Calculated properties

| Compound | Symmetry | Case | Method | Remark | Result | experiment |
|---|---|---|---|---|---|---|
| Bi$_3$Te$_2$Se | #156 | uniaxial ε_[1$\bar{1}$00] = -4.5%, ε$_⊥$ = 0 | PBE+D3(BJ) | - | strain energy 18.86 meV per atom; uniaxial stress (tension positive) -4.276 GPa | - |
| SnSb$_2$P$_2$I$_2$ | #160 | - | PBE+D3(BJ) | - | formation energy 0.0 eV atom⁻¹ | - |
| Ge$_2$SiC | #115 | -1% biaxial strain parallel to (100) | DFT-r2SCAN | - | mean density of states in a window of roughly ±0.2 eV centred on E$_F$ 0.043 states/eV per atom; strain energy 2.898 meV per atom; average in-plane stress (tensile positive) -2.749 GPa | - |
| CeVO3 | Pm-3m | - | MACE-MPA-0 (machine-learned potential) | - | mean atomic volume 12 Å³ per atom | volume 11.86 Å³/atom (diffraction) |
| hexagonal close-packed rhenium | - | - | DFT-PBE | - | lattice parameter a 2.774 Å; cell length c 4.481 Å; crystallographic density D$_x$ 20.71 g/cm³; mean NN distance 2.754 Å; minimum distance from Re to its nearest neighbors 2.754 Å; longest Re–neighbour distance in the first coordination sphere 2.774 Å | a = 2.761, c = 4.458 Å (hcp, X-ray diffraction), density 21 g/cm³ (hcp, 293 K) |
| Zr$_2$Hf$_2$N$_3$ | #160 | - | DFT-PBEsol | - | mean density of states in a window of roughly ±0.2 eV centred on E$_F$ 0.639 states/eV per atom | - |
| Hf$_2$CaSrO$_6$ | #123 | - | DFT (LDA) | - | electron effective mass m* 0.47 mₑ | - |
| AlYBN$_3$ | #156 | - | revTPSS | - | calculated energy gap 1.4 eV | - |
| Zn$_2$PBr | #187 | - | revTPSS | - | formation energy 0.0 eV atom⁻¹ | - |
| gallium orthophosphate | #82 | - | DFT-PBEsol | - | mean atomic volume 15 Å³ per atom | GaPO4 (P3121): volume 12.60 Å³/atom (173 K, diffraction) |
| SnTiPbSrO$_6$ | #47 | - | MACE-MPA-0 (machine-learned potential) | - | formation energy -2.4 eV atom⁻¹ | - |
| Pt3Se4Te2 | P-3m1 | P-3m1 order with 67% unlike pairs | r²SCAN+rVV10 | - | mean density of states in a window of roughly ±0.2 eV centred on E$_F$ 0.320 states/eV per atom | - |
| alumotantite (aluminium tantalate) | - | -1.6% biaxial strain parallel to (010) | DFT-PBEsol | - | mean atomic volume 10 Å³ per atom | unstrained AlTaO4 (Pbcn): volume 10.06 Å³/atom (diffraction) |
| TiNaSSe | #25 | +3% biaxial strain parallel to (001) | PET-OMat-S (machine-learned potential) | - | mean atomic volume 28 Å³ per atom | - |
| AgNaClI | #123 | - | r²SCAN+D3(BJ) | - | mean atomic volume 26 Å³ per atom | - |
| rocksalt europium monosulfide | - | uniaxial ε_[111] = +1.6%, ε$_⊥$ = 0 | DFT-PBE | - | mean NN distance 2.933 Å; minimum distance from Eu to its nearest neighbors 2.933 Å; longest Eu–neighbour distance in the first coordination sphere 2.933 Å | - |
| thortveitite-type indium germanate | #12 | under uniaxial strain of -1% in the [001] direction | PET-OMAD-S (machine-learned potential) | - | mean atomic volume 13 Å³ per atom | unstrained In2Ge2O7 (C2/m): volume 12.73 Å³/atom (300 K, diffraction) |
| Mo3VS2Te6 | Pmm2 | -1.5% biaxial strain in the (010) plane | rev-vdW-DF2 | - | lattice parameter a 3.400 Å; b lattice parameter 14.00 Å; cell length c 5.879 Å; crystallographic density D$_x$ 6.934 g/cm³; mean NN distance 2.596 Å; minimum distance from Te to its nearest neighbors 2.645 Å | - |
| Cr3Mn3Zn2C2 | P-4m2 | - | SevenNet-0 (machine-learned potential) | - | mean atomic volume 12 Å³ per atom | - |
| PdCa$_2$O$_3$ | #71 | - | DFT-PBE | - | mean atomic volume 14 Å³ per atom | - |
| CuLaPS | #129 | - | DFT-r2SCAN | doubtful: it includes the strain energy of another functional's geometry | formation energy -1.2 eV atom⁻¹ | - |
| WTiO$_5$ | #31 | - | DFT-r2SCAN | - | calculated minimum direct band gap 1.946 eV | - |
| V$_8$YSb$_5$ | #59 | - | DFT-PBE | - | lattice parameter a 3.617 Å; b lattice parameter 11.79 Å; cell length c 12.28 Å | - |
| InAg | #164 | +2% biaxial strain parallel to (0001) | DFT-PBEsol | - | mean atomic volume 21 Å³ per atom | - |